We ran r²SCAN on C$_2$N$_2$Se$_2$Zn in #19 (remark: without LO-TO splitting) and found that its maximum zone-center phonon frequency (no LO-TO splitting) is 2203 cm⁻¹.
We ran r2SCAN+rVV10 on Br$_4$K$_2$Zn in #4 (remark: without LO-TO splitting) and found that its maximum zone-center phonon frequency (no LO-TO splitting) is 227 cm⁻¹.
When O$_{21}$P$_6$SiTh$_2$ in #2 is calculated with PBEsol (remark: without LO-TO splitting), the maximum zone-center phonon frequency (no LO-TO splitting) is 1230 cm⁻¹.
We ran r2SCAN+rVV10 on Cl$_7$Ge$_2$Na$_3$ in #1 (remark: without LO-TO splitting) and found that its maximum zone-center phonon frequency (no LO-TO splitting) is 269 cm⁻¹.
We ran r2SCAN+rVV10 on Cs$_2$Hf$_2$KS$_{10}$Sc$_3$ in #8 (remark: without LO-TO splitting) and found that its maximum zone-center phonon frequency (no LO-TO splitting) is 369 cm⁻¹.
We ran r2SCAN+rVV10 on CsLiPb$_2$Te$_3$ in #160 (remark: without LO-TO splitting) and found that its maximum zone-center phonon frequency (no LO-TO splitting) is 330 cm⁻¹.
When Cd2P3I in C2/c is calculated with r2SCAN+rVV10 (remark: without LO-TO splitting), the maximum zone-center phonon frequency (no LO-TO splitting) is 465 cm⁻¹.
We ran r²SCAN on Cs3KLi2Ga2F12 in P-4m2 (remark: without LO-TO splitting) and found that its maximum zone-center phonon frequency (no LO-TO splitting) is 514 cm⁻¹.
We ran r2SCAN+rVV10 on PdSiS in Pca21 (remark: without LO-TO splitting) and found that its maximum zone-center phonon frequency (no LO-TO splitting) is 455 cm⁻¹.
We ran r²SCAN on CaF2 in Fm-3m (remark: without LO-TO splitting) and found that its maximum zone-center phonon frequency (no LO-TO splitting) is 328 cm⁻¹. When it is measured, the highest zone-centre phonon is 323 cm⁻¹ (fluorite, single crystal, 300 K, Raman spectroscopy).
We ran r²SCAN on NNaO$_3$ in #155 (remark: without LO-TO splitting) and found that its maximum zone-center phonon frequency (no LO-TO splitting) is 1373 cm⁻¹. In the lab, NNaO3 (R-3c) shows a highest zone-centre phonon of 1384 cm⁻¹ (powder, film, micro-Raman).
When F$_2$O$_5$Te$_3$ in #4 is calculated with r2SCAN+rVV10 (remark: without LO-TO splitting), the maximum zone-center phonon frequency (no LO-TO splitting) is 808 cm⁻¹.